Simulation summary

formula & symmetry & case & method & remark & result & expt. \\
\hline
Cu2ZnSiTe3S & P1 & - & a fit to the RPA's screening (on r2SCAN's bands) & - & inverse range of the dielectric screening 1.21 Å⁻¹ & - \\
Cu₂ScSe₃ & C2/m, #12 & - & r²SCAN & - & volume per atom 21.0 Å³ per atom & - \\
Pd₅Se & C2/m, #12 & - & r²SCAN & - & width of the photon-energy interval showing hyperbolic behaviour 0.00 eV; C* 4; CIELAB L* 81; CIE a* 1; color coordinate b* 4; lowest plasma energy ħω_p over all polarisations 3.59 eV & - \\
Ru₂Ge & Pnma, #62 & - & r²SCAN & - & formation enthalpy -0.08 eV atom⁻¹ & - \\
Li₄Mn₃Fe(BO₃)₄ & P1, #1 & - & r2SCAN+U & - & d_33,max 5.8 pC/N; piezoelectric coefficient e_33 along the direction of its maximum 0.29 C/m2; maximum e31,f 0.66 C/m2; hydrostatic piezoelectric coefficient d_h 1.0 pC/N; maximum shear piezoelectric coefficient 8.08 pC/N & - \\
Ta₅Re₃ (111) surface & P4/mmm, #123 & - & r²SCAN & - & surface energy γ 3.43 J/m^2 & - \\
Sr₆In₂N & Fm3̄m, #225 & - & r²SCAN & - & formation enthalpy -0.53 eV atom⁻¹ & - \\
LiCuIn₂Te₄ & I4̄, #82 & - & r2SCAN with independent particles and HSE06's gap, where absorption reaches 1 per μm & - & optical absorption edge taken at α = 1 μm⁻¹ 1.81 eV & - \\
Sr-åkermanite (strontium magnesium disilicate) & P4̄2₁m, #113 & - & r2SCAN+rVV10 & - & largest eigenvalue of κ_lat (r2SCAN, phonon BTE, T = 300 K) 3.49 W/mK & - \\
Pa₂Os₆B (311) surface & Fm3̄m, #225 & - & r²SCAN & - & surface energy γ 2.88 J/m^2 & - \\
alpha-cesium monoantimonide & - & - & HSE06 & - & calculated E_g (direct) 1.09 eV & band gap 0.8 eV \\
BiInS3 & Pnma & - & HSE06 & - & calculated E_g (direct) 2.41 eV & BiInS3 (Pnma): band gap 1.3 eV (film, 500 nm, optical absorption) \\
Cu₅Ag₂ (001) surface & I4/mmm, #139 & - & r²SCAN & - & surface energy γ 0.99 J/m^2 & - \\
SrCuN & Pnma, #62 & - & r2SCAN+rVV10 & - & volume per atom 17.5 Å³ per atom & volume 17.92 Å³/atom (diffraction) \\
Sr3Ga4O9 & P-1 & gap: HSE06, wavelength: 589, thickness: 500 & r2SCAN with independent particles and HSE06's gap, where absorption reaches 1 per μm & by direct transitions alone, 0.17 eV above the indirect gap & optical absorption edge taken at α = 1 μm⁻¹ 4.93 eV & - \\
MgSb₂ & Immm, #71 & - & r2SCAN+rVV10 & - & formation enthalpy -0.13 eV atom⁻¹ & - \\